DFT-r2SCAN run on HfB2O5 in P21/c finished: average volume per atom = 8 A^3/atom
optB86b-vdW run on Ac2C2I in C2/c, No. 15 finished: average volume per atom = 26 A^3/atom
DFT-r2SCAN run on anti-rutile Ti2N finished: average volume per atom = 12 A^3/atom [experimental value: volume 12.37 Å³/atom (diffraction)]
DFT-r2SCAN run on Ni6O7 in R-3, No. 148 finished: average volume per atom = 9 A^3/atom
DFT-r2SCAN run on CaGdPd2As2 in Pmn2_1, No. 31 finished: average volume per atom = 20 A^3/atom
DFT-r2SCAN run on RbCd4As3 in R-3m finished: average volume per atom = 27 A^3/atom [experimental value: volume 26.70 Å³/atom (200 K, diffraction)]
HSEsol run on CdGeP2 chalcopyrite finished: average volume per atom = 22 A^3/atom [experimental value: volume 22.15 Å³/atom (diffraction)]
DFT-r2SCAN run on Na2Ga5Ge3 in P-4m2 finished: average volume per atom = 20 A^3/atom
optB86b-vdW run on 3R-CaGe2 in R-3m, No. 166 finished: average volume per atom = 24 A^3/atom
DFT-r2SCAN run on Fe in Im-3m, No. 229, without spin polarization finished: average volume per atom = 10 A^3/atom [experimental value: Fe (Im-3m): volume 11.64 Å³/atom (10 K, diffraction)]
DFT-r2SCAN run on Th3In2C in P4_132, No. 213 finished: average volume per atom = 25 A^3/atom
DFT-r2SCAN run on BaAu3Zn2 in Cmcm finished: average volume per atom = 22 A^3/atom
DFT-r2SCAN run on Ag5Au5Zn2 in C2/m, No. 12 finished: average volume per atom = 17 A^3/atom
DFT-r2SCAN run on BaPb2Bi2 in R-3m finished: average volume per atom = 39 A^3/atom
DFT-r2SCAN run on TaO in Pm-3m, No. 221 finished: average volume per atom = 12 A^3/atom [experimental value: TaO (Fm-3m): volume 10.81 Å³/atom (diffraction)]
DFT-r2SCAN run on Ca2CeO4 in Pbam, No. 55 finished: average volume per atom = 14 A^3/atom
rev-vdW-DF2 run on GeTe2 in P2_1/c, No. 14 finished: average volume per atom = 32 A^3/atom
r2SCAN+rVV10 run on Hg5O2F5 in C2/m, No. 12 finished: average volume per atom = 15 A^3/atom
DFT-r2SCAN run on Ca3CrS5 in P6_3/mcm, No. 193 finished: average volume per atom = 20 A^3/atom
DFT-r2SCAN run on Zr2AlSi2 in Immm, No. 71 finished: average volume per atom = 17 A^3/atom
DFT-HSE06 run on TiMoN2 in P-6m2 finished: average volume per atom = 10 A^3/atom
DFT-r2SCAN run on huntite-type ErAl3(BO3)4 finished: average volume per atom = 9 A^3/atom [experimental value: volume 8.99 Å³/atom (296 K, diffraction)]
DFT-r2SCAN run on Ti4Cu2O in Fd-3m, No. 227 finished: average volume per atom = 13 A^3/atom [experimental value: volume 13.35 Å³/atom (diffraction)]
r2SCAN+rVV10 run on MgB2O4 in C2/c, No. 15 finished: average volume per atom = 8 A^3/atom
r2SCAN+rVV10 run on AsSeS in C2/m, No. 12 finished: average volume per atom = 23 A^3/atom
DFT-r2SCAN run on Y6IrO12 in R-3, No. 148 finished: average volume per atom = 13 A^3/atom
r2SCAN+rVV10 run on CaH4P2O8 in P-1, No. 2 finished: average volume per atom = 10 A^3/atom [experimental value: volume 10.05 Å³/atom (diffraction)]
DFT-r2SCAN run on monoclinic Cr3S4 finished: average volume per atom = 17 A^3/atom [experimental value: volume 15.71 Å³/atom (diffraction)]
r2SCANh run on rutile GeO2 finished: average volume per atom = 9 A^3/atom [experimental value: volume 9.21 Å³/atom (diffraction)]
DFT-r2SCAN run on HfTa3C2 in P3m1, No. 156 finished: average volume per atom = 14 A^3/atom
DFT-r2SCAN run on HfTi4N4 in I4/m, No. 87 finished: average volume per atom = 11 A^3/atom
DFT-HSE06 run on ScVO2(SeO3)2 in P2_1/c, No. 14 finished: average volume per atom = 15 A^3/atom [experimental value: volume 14.49 Å³/atom (298 K, diffraction)]